compound	symmetry	system	functional	remark	result	measured
Ba3 O4 Pt1	No. 139	biaxially strained by -1% in the (001) plane	DFT-r2SCAN	-	computed min. direct gap 2.076 eV	-
BaIn2Te4	P4/nbm	-	DFT-PBEsol	-	hole effective mass (harmonic mean over directions) 0.271 m_0; Voigt–Reuss–Hill shear modulus 12.96 GPa; E$_{VRH}$ 32.68 GPa; elastic stiffness c11 36.55 GPa; elastic stiffness c12 14.01 GPa	-
C3 Nb3 Zr1	No. 160	pressurized to 4.5 GPa	DFT-r2SCAN	without LO-TO splitting	maximum zone-center phonon frequency (no LO-TO splitting) 668 1/cm	-
Al1 As6 Ga3 In2	No. 115	-	DD-RSH-CAM	-	computed E$_g$ 1.05 eV	-
S1 Se2 Y2	No. 71	+3% biaxial strain in (100), no Poisson relaxation	DFT-HSE06	-	computed E$_g$ 2.05 eV	-
LuScB2O6	R-3	-	DD-RSH-CAM	-	computed E$_g$ 9.11 eV	-
Al2 Ir1 Pt1	No. 65	-	MACE-MPA-0 (machine-learned potential)	-	formation energy -0.92 eV/atom	-
Be1 Cd3 O4	No. 121	lattice fixed to that of BeZn$_3$O$_4$	DFT-r2SCAN	-	computed min. direct gap 0.987 eV	-
Hf2 S5 Te1 W1	No. 156	-	HSE06+D3(BJ)	-	mean atomic volume 20.0 Å3/atom	-
Cd1 Cu2 Pb1 S2 Se2	No. 42	-	HISS	-	mean atomic volume 23.4 Å3/atom	-
AlO (aluminum(II) oxide)	No. 139	-	HISS	-	mean atomic volume 12.6 Å3/atom	-
GaAl4N5	R3m	at 8 GPa	DFT-r2SCAN	-	mean atomic volume 10.2 Å3/atom	-
chalcopyrite AgFeSe$_2$	-	-	MACE-MPA-0 (machine-learned potential)	-	lowest q = 0 optical phonon frequency ν$_{opt}$ (minus sign if imaginary) 20.63 1/cm	-
Ag2 Au2 Sr1	No. 139	-	PBEsol+D3	doubtful: it includes the strain energy of another functional's geometry	formation energy -0.35 eV/atom	-
Ca1 O7 Sn2 Zr1	No. 5	-	DFT-HSE06	doubtful	hole effective mass (harmonic mean over directions) 4.619 m_0	-
Cu1 La1 Se2	No. 51	-	DFT-r2SCAN	-	lowest q = 0 optical phonon frequency ν$_{opt}$ (minus sign if imaginary) 27.90 1/cm	-
Al4 As1 N1 P2	No. 25	-	DFT-r2SCAN	doubtful	hole effective mass (harmonic mean over directions) 0.395 m_0	-
Li4 P1 Rb2 Sb1	No. 25	-	DFT-HSE06	-	computed min. direct gap 1.176 eV	-
Al2 P2 Sr1	No. 166	-	DFT-HSE06	-	mean atomic volume 22.7 Å3/atom	-
rhombohedral indium(II) selenide	-	under +4.5% shear between [1$\bar{1}$00] and [0001]	HSE06+D3	-	computed E$_g$ 1.19 eV	unstrained InSe (layered bulk crystal, polytype not specified, R3m): band gap 1.35 eV (optical transmission)
F6 Nb1 V1	No. 139	+4.5% biaxial strain in (001), no Poisson relaxation	WC	-	electronic density of states near the Fermi level (within about 0.4 eV) 0.495 states/eV per atom; maximum spin magnetic moment on a single atom 2.448 μB	-
Be3 Cd3 S2 Se4	No. 156	-	DFT-PBEsol	-	lowest q = 0 optical phonon frequency ν$_{opt}$ (minus sign if imaginary) 26.60 1/cm	-
hexagonal Mn$_3$Ge	No. 194	biaxially strained by -1.2% in the (11$\bar{2}$0) plane	PET-OMat-S (machine-learned potential)	-	lowest q = 0 optical phonon frequency ν$_{opt}$ (minus sign if imaginary) 111.8 1/cm	-
Cd1 S1 Se4 Zn4	No. 119	-	DFT-r2SCAN	-	formation energy -0.84 eV/atom	-